Calculated properties

[r2SCAN+D4] C3H4N2I in P-1, no. 2: heat of formation = -0.02 eV/atom
[r2SCAN] silver vanadium oxide Ag6V2O7 in R-3, no. 148: theoretical density = 6.18 g/cm³, energy relative to the most stable decomposition products = 62 meV/atom, cohesive energy per atom = 4.33 eV/atom
[optB86b-vdW] PdBrCl in P-1: net magnetic moment μ = 0.00 μB per atom
[r2SCAN+U] potassium bismuth iron oxide KBiFe2O5 in R3, no. 146: heat of formation = -1.59 eV/atom
[r2SCAN] manganese molybdenum fluoride MnMoF6 in R-3, no. 148: calculated smallest direct band-gap energy Eg,dir = 0.70 eV
[HSE06+D3] barium lead oxide Ba2PbO4 in I4/mmm, no. 139: volume = 17.0 Å³ per atom; vs expt.: volume = 17.53 Å³/atom (diffraction)
[r2SCANh] Be2GeSiN4 in Pm: heat of formation = -1.09 eV/atom
[r2SCAN+U] Y2FeCrO6 in P21/c: heat of formation = -3.04 eV/atom
[r2SCAN] Nd2O3 in P-3m1 (remark: 4f levels left out): calculated smallest direct band-gap energy Eg,dir = 4.60 eV; vs expt.: Nd2O3 (Ia-3): optical gap = 4.8 eV (give or take 0.1, at an unstated temperature, by spectroscopic ellipsometry, on an epitaxial film)
[HSE06] NaAg2SI in Fmm2, no. 42: calculated smallest direct band-gap energy Eg,dir = 1.84 eV
[HSE06] copper tantalum sulfide CuTaS2 in P63mc, no. 186: calculated energy band gap = 0.26 eV
[r2SCAN with spin-orbit coupling] cesium platinum scandium telluride CsPt2ScTe6 in P-31m, no. 162: VBM spin splitting (r2SCAN) = 0.000 meV, αR (VBM, r2SCAN) = 0.00 eV Å, conduction-band-edge spin splitting calculated with r²SCAN = 0.000 meV, CBM Rashba splitting parameter calculated with r²SCAN = 0.00 eV Å, valley splitting Δv of the valence band edge at the r²SCAN level = 0.000 meV
[r2SCAN] cesium rubidium gold arsenide Cs2RbAu3As2 in R-3m, no. 166: theoretical density = 6.80 g/cm³, cohesive energy per atom = 2.84 eV/atom
[PBE] Lu4S3Cl6 in P1, no. 1: volume = 30.2 Å³ per atom
[r2SCAN+rVV10] Rb2LiWCl6 in Fm-3m: theoretical density = 3.88 g/cm³, energy relative to the most stable decomposition products = 43 meV/atom, cohesive energy per atom = 3.73 eV/atom
[r2SCAN+rVV10] AuMo2S4Cl in Pmm2: volume = 20.4 Å³ per atom
[r2SCAN] NiPtTe in Pnma: theoretical density = 12.70 g/cm³, energy relative to the most stable decomposition products = 180 meV/atom, cohesive energy per atom = 4.29 eV/atom, DOS(EF) = 0.45 per eV per atom
[r2SCAN] hexagonal Na3P in P63/mmc, no. 194: heat of formation = -0.47 eV/atom; vs expt.: formation enthalpy = -32 kcal/mol (Na3As type)
[r2SCANh] Na2SiO3 in Cmc21: heat of formation = -2.57 eV/atom; vs expt.: formation enthalpy = -1554.9 kJ/mol (298 K)
[r2SCAN] barium zinc sulfide Ba3ZnS4 in P21/m, no. 11: calculated energy band gap = 2.39 eV
[PBEsol+DMFT at 600 K, paramagnetic] Na2MnCl4 in Pbam, double counting: following, kelvin: 600: paramagnetic bandgap Eg calculated with DMFT = 5.0 eV, maximum single-axis long-lived local moment of the paramagnetic phase from DMFT = 4.9 μB, largest DMFT instantaneous on-site magnetic moment (z component) = 4.89 μB
[r2SCAN+U] Mn2Fe3VO8 in R-3m: heat of formation = -1.97 eV/atom
[PBEsol] Cr4CoAs4 in I4/m: heat of formation = -0.19 eV/atom
[r2SCAN+U fit to orders, Monte Carlo] cesium cobalt oxide CsCoO2 in I-42d, no. 122: Néel point from a spin-model fit to magnetic orders = 711 K; vs expt.: CsCoO2 (Cmce): Néel temperature = 423.7 K (by muon-spin relaxation)